First-principles data

## Ge<sub>3</sub>Si<sub>3</sub>N<sub>8</sub> (R-3m), neutral nitrogen vacancy (VN) (next to 3 Ge and 1 Si), 28-atom cell
LDA results
computed largest energy gap near the Fermi level: 1.213 eV
computed E<sub>gap</sub> (HOMO-LUMO): 0.000 eV

## YScInAlO<sub>6</sub> (R3)
MACE-MPA-0 (machine-learned potential) results
bulk modulus K: 168 GPa

## HfSn<sub>2</sub>S<sub>6</sub> (C2/m)
PET-OMAD-S+D3(BJ) (machine-learned potential) results
cell volume per atom: 21.0 A^3/atom

## SiC (P6<sub>3</sub>/mmc)
PBE+rVV10L results
remark: doubtful: it includes the strain energy of another functional's geometry
formation energy from the elements: 0.48 eV/atom
experiment: SiC (phase not stated): formation enthalpy = -65.3 kJ/mol (298 K)

## cinnabar-type CdTe (P3<sub>2</sub>21), (10-10) facet, 9.3 Å film
GGA-PBEsol results
conduction band minimum below the vacuum level: 4.39 eV
experiment: CdTe (cubic, F-43m): electron affinity = 4.28 eV

## HfPtSi (Pnma), neutral antisite platinum on the silicon sublattice (PtSi), 24-atom cell, from the pure elements
PET-OMat-S (machine-learned potential) results
defect formation energy: 0.78 eV

## wurtzite InN (P6<sub>3</sub>mc), (10-10) facet, 9.3 Å film
GGA-PBE results
conduction band minimum below the vacuum level: 4.77 eV
experiment: InN (P63mc): electron affinity = 5.8 eV (approximate)

## HfRhSi (P-62m)
GGA-PBEsol results
electronic DOS in a window of about ±0.4 eV centered on the Fermi energy: 0.546 states/eV per atom

## TaMo<sub>3</sub>N<sub>4</sub> (P-6m2)
PET-OMat-S (machine-learned potential) results
bulk modulus K: 357 GPa

## zinc-blende AlSb, (110) facet, 8.7 Å film
GGA-PBEsol results
computed E<sub>g</sub>: 0.64 eV
experiment: bulk AlSb (zincblende, F-43m): band gap = 1.63 eV

## VTaNbC3 (P3m1), neutral C interstitial, 24-atom cell
GGA-PBEsol results
electronic DOS in a window of about ±0.4 eV centered on the Fermi energy: 0.397 states/eV per atom

## WMoSi<sub>4</sub> (C2/m), (100) facet, 11.7 Å film
GGA-PBE results
WF: 4.46 eV

## Fe<sub>2</sub>Ni<sub>3</sub>Zn (Pmmm), neutral antisite zinc on the nickel sublattice (ZnNi) (next to 8 Fe and 4 Ni), 36-atom cell, from the pure elements
r²SCAN+rVV10 results
remark: doubtful: it includes the strain energy of another functional's geometry
defect formation energy: 0.19 eV

## HfSSe (P-6m2), neutral interstitial sulfur (S<sub>i</sub>), 24-atom cell, from the pure elements
rev-vdW-DF2 results
remark: doubtful: it includes the strain energy of another functional's geometry
defect formation energy: 0.16 eV

## In<sub>4</sub>NP<sub>3</sub> (R3m), (11-20) facet, 8.1 Å film
r²SCAN results
remark: doubtful: it includes the strain energy of another functional's geometry
E<sub>surf</sub>: 0.57 J/m^2

## ε-InSe (P-6m2), P substituting for Se (site 2 of 2), 1 in 16
PBE+D3(BJ) results
remark: doubtful: the moment doesn't fit the electron count, so bands are partly filled on this k-mesh
M<sub>tot</sub> per cell: 0.555 Bohr magnetons
largest atomic spin magnetic moment: 0.043 Bohr magnetons

## AlGaAs<sub>2</sub> (Cm)
GGA-PBEsol results
mean nearest-neighbour (NN) distance of gallium for a coordination number of 4: 2.465 Å
mean nearest-neighbour (NN) distance of aluminum for a coordination number of 4: 2.460 Å

## In<sub>3</sub>AlGa<sub>4</sub>As<sub>8</sub> (Pm)
GGA-PBEsol results
orientationally averaged effective hole mass (harmonic average): 0.060 m0

## In<sub>4</sub>Sb<sub>3</sub>As (P-43m), substitutional lead on the indium site (PbIn), 1 in 16
revTPSS results
computed E<sub>gap</sub> (HOMO-LUMO): 0.000 eV

## PtTe (R-3m), nanosheet, 2 layers
r²SCAN+rVV10 results
electronic DOS in a window of about ±0.2 eV centered on the Fermi energy: 0.441 states/eV per atom

## sudburyite (PdSb) (P63/mmc), (10-10) surface, 3.5 Å film
LDA results
E<sub>surf</sub>: 0.90 J/m^2

## Ga<sub>4</sub>AlP<sub>5</sub> (Imm2), (010) facet, 9.7 Å film
PET-OMat-S (machine-learned potential) results
E<sub>surf</sub>: 0.75 J/m^2

## ferroelectric LiNbO<sub>3</sub> (R3c)
GGA-PBEsol results
formation energy from the elements: -2.64 eV/atom
experiment: formation enthalpy = -1342 kJ/mol (rhombohedral, powder, 298 K, oxide melt solution calorimetry with thermochemical cycle)

## fcc Li
r²SCAN results
electronic DOS in a window of about ±0.4 eV centered on the Fermi energy: 0.460 states/eV per atom
directionally averaged bare plasma frequency: 6.899 eV
directionally averaged resistivity–mean free path product: 9.594 10⁻¹⁶ Ω m²
experiment: Li (Im-3m): plasma energy = 6.4 eV (Drude fit to optical data)